First-principles data

With rev-vdW-DF2, we obtain for Ge2BiSb3S8 in Cm a calculated lowest direct band-gap energy E<sub>dir</sub> of 0.227 eV. With DFT-PBE, we obtain for LiCaGaP<sub>2</sub> (lithium calcium gallium phosphide) in I-4m2, No. 119 a calculated lowest direct band-gap energy E<sub>dir</sub> of 0.787 eV. With HSE06@PBE, we obtain for Ge<sub>3</sub>Sn<sub>3</sub>N<sub>8</sub> in Pm, No. 6 a calculated lowest direct band-gap energy E<sub>dir</sub> of 2.049 eV. Calculations on MgCd<sub>2</sub>HgTe<sub>4</sub> (magnesium cadmium mercury telluride) in Cm, No. 8 (under uniaxial strain of -2.4% in the [001] direction) with HSE06+D3(BJ) yield a calculated lowest direct band-gap energy E<sub>dir</sub> of 1.436 eV. Calculations on cubic perovskite CsHgF3 in Pm-3m with PBE+D3(BJ) yield a calculated lowest direct band-gap energy E<sub>dir</sub> of 2.966 eV. Calculations on In<sub>2</sub>AlSb<sub>3</sub> (indium aluminum antimonide) in P3m1, No. 156 with DFT-HSE06 yield a calculated lowest direct band-gap energy E<sub>dir</sub> of 0.535 eV. With HSE06@PBE, we obtain for W<sub>3</sub>MoS<sub>2</sub>Se<sub>6</sub> in P3m1, No. 156 (under uniaxial strain of -3% in the [1-100] direction, other dimensions fixed) a calculated lowest direct band-gap energy E<sub>dir</sub> of 1.890 eV. With GLLB-SC, we obtain for MgZn<sub>5</sub>S<sub>6</sub> (magnesium zinc sulfide) in Cm, No. 8 (pressurized to 6 GPa) a calculated lowest direct band-gap energy E<sub>dir</sub> of 4.178 eV. Calculations on WMoTe<sub>4</sub> (tungsten molybdenum telluride) in P-6m2, No. 187 with PBEsol0 yield a calculated lowest direct band-gap energy E<sub>dir</sub> of 2.101 eV. With DFT-PBE, we obtain for In<sub>3</sub>ScAl<sub>2</sub>N<sub>6</sub> (indium scandium aluminum nitride) in P31m, No. 157 (under uniaxial strain of -2.4% in the [11-20] direction, other dimensions fixed) a calculated lowest direct band-gap energy E<sub>dir</sub> of 1.220 eV. With DFT-PBE, we obtain for w-BN (biaxially strained by -1.6% in the (11-20) plane) a calculated lowest direct band-gap energy E<sub>dir</sub> of 8.212 eV. When BN (hexagonal (h-BN), P63/mmc) is measured, the smallest direct gap is 6.45 eV (film, doped, 300 K, photocurrent excitation spectroscopy). With mBJ, we obtain for ilmenite-type MnSnO<sub>3</sub> (biaxially strained by -1.5% in the (0001) plane) a calculated lowest direct band-gap energy E<sub>dir</sub> of 1.725 eV. With GW (G0W0 from PBE), we obtain for GeSnO<sub>4</sub> in P-4m2, No. 115 a calculated lowest direct band-gap energy E<sub>dir</sub> of 1.730 eV. With DFT-HSE06, we obtain for ScInAlN<sub>3</sub> (scandium indium aluminum nitride) in P3m1, No. 156 a calculated lowest direct band-gap energy E<sub>dir</sub> of 2.966 eV. With DFT-PBE, we obtain for Mg<sub>6</sub>CdZnO<sub>8</sub> (magnesium cadmium zinc oxide) in C2/m, No. 12 a calculated lowest direct band-gap energy E<sub>dir</sub> of 2.608 eV. Calculations on MgCdZnO<sub>3</sub> (magnesium cadmium zinc oxide) in P-3m1, No. 164 with GW (G0W0 from PBE) yield a calculated lowest direct band-gap energy E<sub>dir</sub> of 2.249 eV. Calculations on AlB<sub>3</sub>N<sub>4</sub> in P-6m2, No. 187 with r²SCAN+rVV10 yield a calculated lowest direct band-gap energy E<sub>dir</sub> of 4.154 eV. With DFT-r2SCAN, we obtain for Ca<sub>2</sub>SrP<sub>2</sub>O<sub>8</sub> in R-3m, No. 166 (under uniaxial strain of +1.2% in the [0001] direction) a calculated lowest direct band-gap energy E<sub>dir</sub> of 6.094 eV. With DFT-r2SCAN, we obtain for a two-dimensional (2D) nanosheet of LuTaS<sub>2</sub>Se<sub>2</sub> (remark: doubtful: the gap is so narrow that the bands may be crossed or inverted) a calculated lowest direct band-gap energy E<sub>dir</sub> of 0.110 eV. Calculations on WMoO<sub>6</sub> (tungsten molybdenum oxide) in Amm2, No. 38 with DFT (LDA) yield a calculated lowest direct band-gap energy E<sub>dir</sub> of 1.403 eV. With GLLB-SC, we obtain for cotunnite-type SrH2 in Pnma a calculated lowest direct band-gap energy E<sub>dir</sub> of 6.887 eV. With GW (G0W0 from PBE), we obtain for hexagonal Y<sub>2</sub>O<sub>2</sub>S a calculated lowest direct band-gap energy E<sub>dir</sub> of 4.779 eV. With PW91, we obtain for a two-dimensional (2D) nanosheet of GeSe (uniaxial strain ε<sub>xx</sub> = +3%, x ∥ shortest lattice vector) (remark: doubtful: the k-points may have missed a band edge, or a crossing of bands) a calculated lowest direct band-gap energy E<sub>dir</sub> of 1.199 eV. Calculations on ScGaAl<sub>2</sub>O<sub>6</sub> (scandium gallium aluminum oxide) in R3, No. 146 (biaxially strained by +1.5% in the (0001) plane) with HSEsol yield a calculated lowest direct band-gap energy E<sub>dir</sub> of 5.530 eV. Calculations on Zn<sub>4</sub>SSe<sub>2</sub>Te in Amm2, No. 38 with revPBE+D3(BJ) yield a calculated lowest direct band-gap energy E<sub>dir</sub> of 0.905 eV. Calculations on BaTiO<sub>3</sub> (barium titanium oxide) in Amm2, No. 38 (biaxially strained by +2% in the (100) plane) with r²SCANh yield a calculated lowest direct band-gap energy E<sub>dir</sub> of 4.203 eV. When unstrained BaTiO3 (tetragonal, P4mm) is measured, the smallest direct gap is 3.13 eV (single crystal, 298 K, from k^2 extrapolation, optical absorption edge). With GLLB-SC, we obtain for Cd<sub>5</sub>ZnS<sub>6</sub> (cadmium zinc sulfide) in Cm, No. 8 a calculated lowest direct band-gap energy E<sub>dir</sub> of 2.405 eV. Calculations on Mg<sub>4</sub>ZrN<sub>4</sub> (magnesium zirconium nitride) in P-43m, No. 215 (+1.5% (001) biaxial strain, out-of-plane dimension fixed) with GW (G0W0 from PBEsol) yield a calculated lowest direct band-gap energy E<sub>dir</sub> of 3.517 eV. Calculations on cubic Rb2SiF6 in Fm-3m (+1% uniaxial strain along [001]) with DFT-HSE06 yield a calculated lowest direct band-gap energy E<sub>dir</sub> of 9.097 eV. Calculations on monoclinic Rb<sub>2</sub>MoO<sub>4</sub> with GLLB-SC yield a calculated lowest direct band-gap energy E<sub>dir</sub> of 7.042 eV. With HSE06@PBE, we obtain for W<sub>2</sub>S<sub>3</sub>Se in P3m1, No. 156 a calculated lowest direct band-gap energy E<sub>dir</sub> of 2.012 eV. With HSEsol, we obtain for SnTiS<sub>4</sub> (tin titanium sulfide) in P-3m1, No. 164 a calculated lowest direct band-gap energy E<sub>dir</sub> of 1.277 eV.